DFT results

## tetragonal Na₃SbS₄
MS2 results
enthalpy of formation: -0.87 eV atom⁻¹

## α-SbO₂
optB86b-vdW results
enthalpy of formation: -1.47 eV atom⁻¹
experimental value: formation enthalpy -907.5 kJ/mol for Sb2O4 (cervantite, 298.15 K)

## inverse spinel Fe₂CoO₄ (Imma, #74)
PBE+D3 results
remark: D3 may have made this false
enthalpy of formation: -1.19 eV atom⁻¹
experimental value: Fe2CoO4 (cubic, Fd-3m): formation enthalpy -1088.7 kJ/mol (298 K)

## monoclinic ZrLi₂O₃
vdW-DF3-opt2 results
enthalpy of formation: -2.93 eV atom⁻¹
experimental value: formation enthalpy -1760.2 kJ/mol (298.15 K)

## sodalite-type WAl₆Ca₄O₁₆ (I4̄3m, #217)
vdW-DF2 results
enthalpy of formation: -3.35 eV atom⁻¹

## A15 PbNb₃
DFT (PBEsol) results
enthalpy of formation: 0.07 eV atom⁻¹
experimental value: formation enthalpy -41.6 kJ/mol (high-temperature direct synthesis calorimetry)

## Li3Al2 (R-3m)
BLYP results
enthalpy of formation: -0.29 eV atom⁻¹

## orthorhombic YF₃ (Pnma, #62)
vdW-DF2 results
enthalpy of formation: -4.47 eV atom⁻¹
experimental value: formation enthalpy -1718.8 kJ/mol, or -4.4535 eV/atom (298 K)

## monoclinic Cu₂GeS₃
DFT (PBEsol) results
enthalpy of formation: -0.36 eV atom⁻¹
experimental value: formation enthalpy -214 kJ/mol (by electromotive force measurements)

## Ba₃GeS₅ (Pnma, #62)
DFT (PBE) results
enthalpy of formation: -1.62 eV atom⁻¹

## Cs2AgF4 (Cmce)
DFT (r2SCAN) results
enthalpy of formation: -2.32 eV atom⁻¹

## Fe2B2O5 (P-1)
MS2 results
enthalpy of formation: -1.81 eV atom⁻¹

## V₂NaO₄ (C2/c, #15)
HSE06+D3 results
enthalpy of formation: -2.46 eV atom⁻¹

## LiCsSO₄ (Pnma, #62)
DFT (PBE) results
enthalpy of formation: -1.89 eV atom⁻¹

## fergusonite NbLaO₄ (C2/c, #15)
HSEsol results
enthalpy of formation: -3.34 eV atom⁻¹

## delafossite CuGaO2 (R-3m)
optB88-vdW results
enthalpy of formation: -1.49 eV atom⁻¹

## rhombohedral Bi2Te3 (R-3m)
revPBE results
remark: it relaxed far from the starting structure
enthalpy of formation: -0.26 eV atom⁻¹
experimental value: formation enthalpy -78.24 kJ/mol (298 K)

## NiMn (P4/mmm, #123)
DFT (PBEsol) results
enthalpy of formation: -0.10 eV atom⁻¹

## Ba3Gd2P4S16 (Pbcn)
r2SCAN0 results
enthalpy of formation: -1.45 eV atom⁻¹

## CdI2-type MnI₂
revPBE+D3 results
remark: D3 may have made this false
enthalpy of formation: -0.56 eV atom⁻¹
experimental value: formation enthalpy -59 kcal/mol (298 K)

## haydeeite (Cu₃MgO₆H₆Cl₂)
BEEF-vdW results
enthalpy of formation: -1.03 eV atom⁻¹

## MnCsBr₃ (P6₃/mmc, #194)
B3LYP results
enthalpy of formation: -1.65 eV atom⁻¹

## β-Nb₃Br₈
LAK results
enthalpy of formation: -1.12 eV atom⁻¹

## UO₂ (Fm3̄m, #225)
PBE+D3 results
enthalpy of formation: -3.24 eV atom⁻¹
experimental value: formation enthalpy -1085 kJ/mol, or -3.748 eV/atom (cubic, 298 K)

## Pb₄V₂O₂₁Se₆ (Fdd2, #43)
optB86b-vdW results
enthalpy of formation: -1.36 eV atom⁻¹

## B2 RuHf (Pm3̄m, #221)
r2SCAN+D3 results
enthalpy of formation: -0.87 eV atom⁻¹
experimental value: formation enthalpy -183.6 kJ/mol, or -0.9514 eV/atom (calorimetry)

## CsSc(SeO3)2 (Pnma)
rVV10 results
enthalpy of formation: -1.87 eV atom⁻¹

## CsCl-type TlBr (Pm-3m), on the r2SCAN+rVV10 structure
RPA results
enthalpy of formation: -0.98 eV atom⁻¹
experimental value: formation enthalpy -41.2 kcal/mol (298 K)

## SrO₂H₂ (Pnma, #62)
DFT (PBE) results
enthalpy of formation: -1.84 eV atom⁻¹
experimental value: formation enthalpy -959.4 kJ/mol (298 K)

## antifluorite Na2Se (Fm-3m)
r2SCAN0 results
enthalpy of formation: -1.32 eV atom⁻¹
experimental value: formation enthalpy -343.2 kJ/mol, or -1.186 eV/atom

## rock-salt TmAs (Fm3̄m, #225)
hybrid DFT (HSE06) results
enthalpy of formation: -1.72 eV atom⁻¹
experimental value: formation enthalpy -72.8 kcal/mol (NaCl structure)

## In4Se3 (Pnnm)
vdW-DF-cx results
enthalpy of formation: -0.41 eV atom⁻¹